First-principles data

At the PBE level, cubic strontium titanium oxide [Pm-3m] (+1% biaxial strain parallel to (001)) shows a volume of 12.4 Å³ per atom. In experiments on unstrained SrTiO3 (Pm-3m), the volume is 11.91 Å³/atom (diffraction).
According to PBE, Hg2S7SeZn6 [P3m1] (-1% biaxial strain parallel to (11-20)) has a volume of 21.9 Å³ per atom.
At the LDA level, ferroelectric LiNbO3 [R3c] (remark: without LO-TO splitting) shows a highest zone-center phonon of 890 cm⁻¹. In the lab, LiNbO3 (R-3) shows a highest zone-centre phonon of 738 cm⁻¹ (powder, Raman scattering).
According to PBE, 2H-silver indium oxide (biaxially strained by -3% in the (0001) plane, cell otherwise fixed) has an energy relative to the unstrained cell of 21.25 meV/atom and a mean in-plane stress, positive in tension of -7.573 GPa.